cubic ordered Sn₀.₆₂₅Ge₀.₃₇₅ (P4̄3m) / PBE / volume: 31.5 Å³ per atom
trigonal ordered In₀.₅Al₀.₅N(112̄0) surface (P3m1), film 9.9 angstroms in thickness / PET-MAD-S 1.6+D3(BJ) (machine-learned potential) / surface energy: 1.73 J/m²
SnGeSiN4 (Cc), In substituting for Sn, 1 in 4 / PET-OMat-S+D3(BJ) (machine-learned potential) / substitution energy: 1.17 eV
MoSeS, 2D form / HSE06@PBE (remark: doubtful) / electron affinity: 3.53 eV
rock-salt CsCl (Fm-3m), neutral Cs vacancy, 32-atom cell, Cs-rich / r²SCAN / defect formation energy: 5.73 eV
tetragonal BaWO₄ / PBEsol / mean electronic relative permittivity: 3.574 / long-wavelength refractive index (mean over directions): 1.891 / birefringence (extraordinary less ordinary index): 0.004 [expt.: refractive index 1.84]
1T-TiSe2 (P-3m1), neutral Cu interstitial, under -3.6% of biaxial strain in the (0001) plane, 27-atom cell, Ti-rich / PBE+D3(BJ) / defect formation energy: 0.22 eV
ordered GaTe₀.₅Se₀.₅, cadmium at the gallium position (Cd_Ga) (next to 1 Ga and 3 Te) in a sheet, doped with 25% cadmium / WC (remark: doubtful) / work function: 5.52 eV
trigonal Ga₃Al₃As₂PSb₃(101̄0) surface (P31m), film 6.3 angstroms in thickness / HSE06@PBE / computed smallest direct gap: 1.393 eV
CuSnO₂, silver at the copper position (Ag_Cu) in a sheet, doped with 11.1% silver / PBE / height between the outermost atoms: 2.488 Å / mean distance from the doped site to its 4 nearest neighbours: 2.281 Å / change in area per atom: 0.799 %
cubic Mn₃Ge(111) surface (Pm3̄m), film 8.3 angstroms in thickness / WC / density of states within about 0.2 eV of the Fermi level: 1.190 states/eV per atom / spin polarisation near the Fermi level: 2.18 % / largest spin moment on one atom: 2.300 μB
trigonal Ga₂NAs (P3m1) / PET-OMat-S (machine-learned potential) / volume: 17.3 Å³ per atom